Calculated properties

crystal; symmetry; system; theory; remark; result; experimental value
ZrAgSn; I4mm; -; MACE-MPA-0 (machine-learned potential); -; volume 21 Å³ per atom; -
AgAu5TaNbS8; P-4m2, No. 115; -; PET-MAD-S 1.6 (machine-learned potential); -; "highest zone-centre vibration of the computed cell 391.5 cm⁻¹; energy of mixing from Ag6TaNbS8 and Au6TaNbS8 in the P-4m2 structure -1.815 meV/atom"; -
ordered AlAs0.5Sb0.5; P-4m2, No. 115; -1.2% biaxial strain in the (001) plane; r2SCAN; -; "energy relative to the unstrained cell 2.463 meV/atom; mean in-plane stress, positive in tension -1.277 GPa"; -
Sc3In2YN6; P-3m1, No. 164; -; PET-OMAD-S (machine-learned potential); without LO-TO splitting; highest zone-center phonon frequency 619 cm⁻¹; -
SrCaAuGa; R3m, No. 160; -; r2SCAN; -; "resistivity times mean free path, ρλ (in the basal plane) 18.57 10⁻¹⁶ Ω m²; resistivity times mean free path, ρλ (along c) 18.94 10⁻¹⁶ Ω m²"; -
CaCr2As2; P-3m1, No. 164; -; HSE06; not the ground state; bulk modulus 62 GPa; -
TiTaMo2; F-43m, No. 216; -; HISS+SOC; -; "density of states within about 0.2 eV of the Fermi level 0.922 states/eV per atom; mean Fermi velocity 5.838 10⁵ m/s"; -
Cs4H4TeSSe2; Cm; -; optPBE-vdW; -; volume 35 Å³ per atom; -
Gd2AsO2; I4/mmm, No. 139; -; r2SCAN; without LO-TO splitting; highest zone-center phonon frequency 539 cm⁻¹; -
Co3NiV2Si6; Fmm2, No. 42; -; PET-OMat-S (machine-learned potential); -; "shear modulus (Hill average) 70.66 GPa; Young's modulus (Hill average) 185.2 GPa; highest zone-centre vibration of the computed cell 400.7 cm⁻¹; energy of mixing from Co2VSi3 and Ni2VSi3 in the P-4m2 structure -20.34 meV/atom; Poisson's ratio (Hill average) 0.310; longitudinal speed of sound in a polycrystal 6.952 km/s"; -
LiLuNiSn; F-43m; -; MACE-MPA-0 (machine-learned potential); without LO-TO splitting; highest zone-center phonon frequency 418 cm⁻¹; -
AgPt5; C2/m, No. 12; -; BLYP; -; volume 17 Å³ per atom; -
HfZr2TiO8; Pm, No. 6; +3% biaxial strain in the (001) plane; evGW0@r²SCAN; -; calculated smallest direct gap 6.418 eV; -
NiPt2Co; P4/mmm, No. 123; -; PBEsol; -; net magnetic moment 0.9 μB per atom; -
MnTa2O6; C2/m; -; PBEsol; -; volume 12 Å³ per atom; MnTa2O6 (Pbcn): volume = 11.71 Å³/atom (diffraction)
ordered Sc0.75Al0.25N; C2/m, No. 12; -; TM; -; volume 11 Å³ per atom; -
Ta4CoCuAl4; Amm2; -; r2SCAN; without LO-TO splitting; highest zone-center phonon frequency 350 cm⁻¹; -
Ti2AlN; R3m, No. 160; -; SevenNet-l3i5 (machine-learned potential); -; volume 13 Å³ per atom; -
Al2TeS2; Cc, No. 9; -; r2SCAN; -; static dielectric constant 9; -
Ba2CuAl7; P-4m2; -; revTPSS; -; volume 22 Å³ per atom; -
Cs2AgI; P4/mmm, No. 123; -; MGGAC; -; mean electron effective mass 0.48 electron masses; -
Al2Ge; P-3m1, No. 164; -; r²SCAN+D3(BJ); -; volume 19 Å³ per atom; -
B5N3PAs; Imm2; -; PBEsol; -; volume 8 Å³ per atom; -
Cu2InAlSeS3; P1; -; r2SCAN; -; mean electron effective mass 0.17 electron masses; -